Computed values

Within PET-OMAD-S (machine-learned potential), LaZnAl2Sn [I4mm] is found to have a wavenumber of the lowest-lying optical phonon at the Brillouin zone centre (negative if imaginary) of 31.61 cm⁻¹.
C16H28CuN2O2 [C2/c] was studied in r²SCAN, where its magnetic moment equals 0.0 Bohr magnetons per atom.
Within HSE06+D3(BJ), monoclinic C20H14N2S6 [P2_1/c, No. 14] (at p = 4.5 GPa) is found to have a calculated minimum direct band gap of 1.186 eV.
CaGe3Te4 [Pm] was studied in PBEsol (remark: doubtful), where its electron effective mass equals 0.19 m0.
MoW3S8 [Imm2] (-1% uniaxial strain along [100]) was studied in r²SCAN+D3(BJ), where its atomic volume equals 18 Å^3/atom.
ferroelectric orthorhombic zirconium oxide was studied in DD-RSH-CAM, where its calculated band gap equals 6.5 eV. Experimentally, ZrO2 (phase not stated) has a band gap of 5.8 eV (indirect).
Within LDA, trigonal LaTaN2O [P3_221, No. 154] is found to have an electron effective mass of 0.34 m0.
Within HSE06, MoPt4S6Se4 [P3m1] is found to have a calculated band gap of 0.0 eV.
trigonal SnZnSSe [P3m1, No. 156] (under biaxial strain of +3% in the (0001) plane) was studied in r²SCAN+rVV10, where its length of lattice vector a equals 3.973 Å, its c lattice constant equals 15.49 Å, its ρ_calc equals 4.627 g/cm^3, its average nearest-neighbour interatomic distance equals 2.518 Å, its shortest center-to-vertex distance in the Se coordination polyhedron equals 2.726 Å and its distance from Se to its farthest first-shell neighbor equals 2.729 Å.
Within PBEsol, orthorhombic Ba3GeBr2 [Immm, No. 71] (remark: doubtful: the gap is so narrow that the bands may be crossed or inverted) is found to have a calculated minimum direct band gap of 0.028 eV.
monoclinic Cs2PbHfSe4 [P2/m, No. 10] was studied in PBEsol (remark: doubtful), where its static εr equals 31.
Within r²SCAN, Hf4N3 [C2/m] (-2% biaxial strain in the (001) plane) is found to have a distance from N to its farthest first-shell neighbor of 2.290 Å and an out-of-plane strain ε⊥ for the (001) orientation of 1.627 %.
Within PBEsol, tetragonal hafnium silicon selenide [P4/nmm, No. 129] (under biaxial strain of +2% in the (100) plane) is found to have a wavenumber of the lowest-lying optical phonon at the Brillouin zone centre (negative if imaginary) of 90.40 cm⁻¹.
Within BLYP+U, tetragonal HoSb2O4Cl [P4/mmm, No. 123] is found to have an atomic volume of 17 Å^3/atom.
Within GW (G0W0 from PBEsol), Ge2SnSiO8 [Pmmm] is found to have a calculated minimum direct band gap of 3.772 eV.
Within r²SCAN, tetragonal Zn2HgS2Te [I-4m2, No. 119] (at p = 6 GPa) is found to have an electron effective mass of 0.13 m0.
Within r²SCAN, tetragonal VW4Ge3 [I4/mcm, No. 140] (+1.5% equibiaxial strain in (001), other strain components zero) is found to have an E_strained − E_unstrained of 11.47 meV per atom and a half-trace of the in-plane stress tensor (compression negative) of 8.223 GPa.
tetragonal Ti2MnIr2NiAl2 [P-4m2, No. 115] was studied in BLYP (remark: doubtful: it includes the strain energy of another functional's geometry), where its formation energy equals -0.8 eV atom⁻¹.
Cd3HgZnS5 [R3m] was studied in GW (G0W0 from r²SCAN), where its calculated band gap equals 1.5 eV.
Within WC, tetragonal Na2SeCl2Br4 [I4/m, No. 87] (remark: doubtful: it includes the strain energy of another functional's geometry) is found to have a formation energy of -1.0 eV atom⁻¹.
rhombohedral CdZn4S2Se3 [R3m, No. 160] (+2.4% equibiaxial strain in (0001), other strain components zero) was studied in PBEsol, where its hole eff. mass (directional harmonic avg.) equals 0.243 m0, its E_strained − E_unstrained equals 10.83 meV per atom and its half-trace of the in-plane stress tensor (compression negative) equals 3.323 GPa.
2H-tungsten(IV) selenide [P6_3/mmc, No. 194] ([1-100]–[11-20] shear strain: +3.38%) was studied in HSE06, where its calculated band gap equals 1.5 eV. In the lab, WSe2 (P63/mmc) shows a band gap of 1.2 eV (n-type).
tetragonal Sb2InSn [P4/mmm, No. 123] (under biaxial strain of -2% in the (001) plane) was studied in PBEsol (remark: doubtful), where its E_strained − E_unstrained equals 12.10 meV per atom.
monoclinic Pd3Cu7 [C2/m, No. 12] was studied in MACE-MPA-0 (machine-learned potential) (remark: without LO-TO splitting), where its highest optical phonon frequency at Γ equals 225 cm⁻¹.
tetragonal LaRuCrSi2 [I-4m2, No. 119] was studied in AM05, where its density of states N(E) averaged over approximately EF ± 0.2 eV equals 0.525 states/eV per atom, its degree of spin polarisation around EF equals 20.80 % and its largest on-site spin moment equals 2.099 Bohr magnetons.
Within r²SCAN, monoclinic Sc6Co3AsP2 [C2, No. 5] is found to have a calculated band gap of 0.0 eV.
Within LDA, Ag2GeS3 [Cmc21] is found to have a calculated band gap of 0.4 eV. Experiment gives it a band gap of 1.98 eV (optical absorption edge).
AgHg2AlSe2S2 [P1] was studied in PET-OMAD-S (machine-learned potential) (remark: without LO-TO splitting), where its highest optical phonon frequency at Γ equals 409 cm⁻¹.
Within rVV10, tetragonal carbon disulphide [P4_2/mnm, No. 136] is found to have an elastic stiffness c33 of 11.25 GPa and an elastic stiffness c44 of 3.30 GPa.
Within mTASK, monoclinic C5FeO5 [C2/c, No. 15] (at p = 4 GPa) is found to have an electron effective mass of 3.30 m0.
Within PET-OMat-S (machine-learned potential), monoclinic Ba3Pd2P4 [C2/m, No. 12] is found to have an atomic volume of 24 Å^3/atom.
tetragonal Zr5Al3 [I4/mcm, No. 140] was studied in GAM, where its formation energy equals -0.4 eV atom⁻¹. Experiment gives Zr5Al3 (I4/mcm) a formation enthalpy of -384 kJ/mol (Knudsen effusion).